First-principles data

[PW91] zinc-blende aluminum phosphide (F-43m): average volume per atom = 20.8 Å3/atom
[LDA] fcc indium: average volume per atom = 24.6 Å3/atom; vs observed: In (I4/mmm): volume = 25.49 Å³/atom (diffraction)
[GGA-PBEsol] PbCrO4 (Cmmm): average volume per atom = 11.7 Å3/atom; vs observed: PbCrO4 (P21/c): volume = 14.67 Å³/atom (diffraction)
[GGA-PBEsol] Ge4Pd3Pt (Pm): average volume per atom = 15.9 Å3/atom